Calculations on tetragonal TaRuNiAl (space group No. 99) with DFT-PBEsol yield a Debye temperature from elastic constants of 342.4 K.

Calculations on tetragonal NbMo3 (space group No. 123) with DFT-r2SCAN yield a Debye temperature from elastic constants of 437.1 K.

In experiments on TiO2 (phase not stated), the Debye temperature is 760 K (limit as T approaches 0 K). Calculations on anatase TiO2 with DFT-PBEsol yield a Debye temperature from elastic constants of 571.5 K.

As measured, Ag (phase not stated) has a Debye temperature of 225 K (bulk value, not surface). Calculations on hcp Ag (space group No. 194) (initial structure: hcp) with PET-OMAD-S (machine-learned potential) yield a Debye temperature from elastic constants of 255.2 K.

With DFT-PBEsol, we obtain for tetragonal ordered Ge0.25Si0.75 (space group No. 115) a Debye temperature from elastic constants of 522.1 K.

In the lab, Pd (Fm-3m) shows a Debye temperature of 275 K (fcc, calorimetric, approximate). With DFT-PBEsol, we obtain for Pd (space group Fm-3m) a Debye temperature from elastic constants of 288.2 K.

Experimentally, MoAlB (Cmcm) has a Debye temperature of 676 K (from the low-temperature heat capacity, on a polycrystal). With DFT-PBEsol, we obtain for MoAlB MAB phase (space group No. 63) a Debye temperature from elastic constants of 704.9 K.

With DFT-PBEsol, we obtain for tetragonal SnGeSi4 (space group No. 119) a Debye temperature from elastic constants of 428.9 K.

Calculations on trigonal TaVN (space group No. 156) with DFT-r2SCAN yield a Debye temperature from elastic constants of 495.1 K.

When ZnTe (sphalerite, F-43m) is measured, the Debye temperature is 226 K (0 K). Calculations on rhombohedral ZnTe (space group No. 160) with DFT-PBEsol yield a Debye temperature from elastic constants of 226.0 K.

With DFT-PBEsol, we obtain for trigonal GaBPSb (space group No. 156) ([0001] axis strained uniaxially by -3%) a Debye temperature from elastic constants of 441.6 K.

With DFT-r2SCAN, we obtain for fluorite-type PtGa2 (space group Fm-3m) a Debye temperature from elastic constants of 192.8 K.